Simulation summary

Task: estimate the r2SCANh result for CaZn2As2 in P-3m1.
Answer: volume 20.8 Å³/atom
In experiments on CaZn2As2 (P-3m1), the volume is 21.03 Å³/atom (diffraction).

Q: What does r2SCAN+rVV10 give for Ba2TiS4 in Pnma?
A: The volume is 27.2 Å³/atom.
Experiment gives Ba2TiS4 (Pnma) a volume of 27.27 Å³/atom (diffraction).

Task: estimate the r2SCAN+rVV10 result for orthorhombic IOF3 (iodosyl trifluoride) in P2_12_12_1.
Answer: volume 14.8 Å³/atom

Q: What does r²SCAN give for orthorhombic YbPdIn2 in Cmcm?
A: The volume is 22.3 Å³/atom.

Task: estimate the GGA-PBE result for pyrite-type zinc disulfide.
Answer: volume 18.0 Å³/atom

Q: What does r²SCAN give for rhombohedral LiHgO in R-3m?
A: The volume is 14.9 Å³/atom.

Q: What does r2SCAN+rVV10 give for monoclinic P3N3Br10 in Cm?
A: The volume is 30.4 Å³/atom.

Task: estimate the r²SCAN result for tetragonal UNi2B2C in I4/mmm.
Answer: volume 10.8 Å³/atom

Task: estimate the r²SCAN result for half-Heusler ZrPtSn.
Answer: volume 21.6 Å³/atom

Q: What does r²SCAN give for tetragonal Li4SeO5 in I4?
A: The volume is 8.8 Å³/atom.

Task: estimate the r2SCAN+U result for tetragonal CsCrF3 in P4/mmm.
Answer: volume 16.1 Å³/atom

Task: estimate the r2SCAN+U+rVV10 result for tetragonal TlW2Cl7 in P4_2/mmc.
Answer: volume 24.2 Å³/atom

Task: estimate the r²SCAN result for tetragonal Nb4NiP in I422.
Answer: volume 15.6 Å³/atom

Task: estimate the r²SCAN result for cubic MgPo (magnesium polonide) in F-43m.
Answer: volume 36.9 Å³/atom

Task: estimate the r2SCAN+rVV10 result for monoclinic Ac2CuTcO6 in P2_1/c.
Answer: volume 12.9 Å³/atom

Task: estimate the r²SCAN result for hexagonal NpAuHg in P6_3/mmc.
Answer: volume 23.0 Å³/atom

Q: What does r2SCAN+rVV10 give for cubic CdTe2 in Pa-3?
A: The volume is 30.8 Å³/atom.

Q: What does r²SCAN give for rhombohedral FeCo2Ir2 in R-3m?
A: The volume is 12.8 Å³/atom.

Q: What does r²SCAN give for trigonal LuAuTe2 in P3m1?
A: The volume is 30.1 Å³/atom.

Q: What does r2SCAN+rVV10 give for hexagonal LiBa2AgAs2 in P-6m2?
A: The volume is 27.1 Å³/atom.

Task: estimate the r²SCAN result for tetragonal MgCdSiS4 in I-4.
Answer: volume 22.7 Å³/atom

Task: estimate the r²SCAN result for tetragonal W2Fe5Al3 in I4/m.
Answer: volume 12.2 Å³/atom

Q: What does r2SCAN+rVV10 give for tetragonal CaCu4P2 in P4_2/mnm?
A: The volume is 14.0 Å³/atom.

Q: What does r2SCAN+rVV10 give for BiAuSe2 in C2/m (no spin)?
A: The volume is 24.0 Å³/atom.